Simulation summary

With HSE06 hybrid DFT, we obtain for trigonal Ga6As2PSb3 (P31m, No. 157) (keeping the Al6As2PSb3 lattice) a theoretical band gap of 0.0 eV.

Calculations on CsCl-type CaHg (Pm-3m) with MS2 yield a theoretical band gap of 0.0 eV. In the lab, CaHg (Pm-3m) shows a band gap of 0 eV (B2 (CsCl type), a metal, no gap).

Calculations on beta-Ge3N4 (P63/m) (+2% uniaxial strain along [0001]) with HSE06@PBE yield a theoretical band gap of 3.1 eV.

With WC, we obtain for hexagonal Ti4CoAlN2 (P-6m2, No. 187) (ε_[0001] = -1.5%, uniaxial) a theoretical band gap of 0.0 eV.

With r2SCAN meta-GGA, we obtain for In3GaN2As2 (P3m1) a theoretical band gap of 0.0 eV.

With HSE06@PBE, we obtain for monoclinic ordered In0.5Ga0.25Al0.25N (Pm, No. 6) (ε_[010] = -1%, uniaxial) a theoretical band gap of 1.7 eV.

Calculations on hexagonal ordered Si0.5Ge0.5 (P6_3/mmc, No. 194) with DFT (PBE) yield a theoretical band gap of 0.0 eV. Measurements on Si0.5Ge0.5 (alloy, amorphous) find an optical gap of 1.45 eV (film, hydrogenated a-Si,Ge:H, about 50 at.% Ge, glow discharge, Tauc plot).

With r2SCAN meta-GGA, we obtain for tetragonal BeO (beryllium monoxide) (P4_2/mnm, No. 136) a theoretical band gap of 8.1 eV. When BeO (wurtzite, P63mc) is measured, the band gap is 10.6 eV.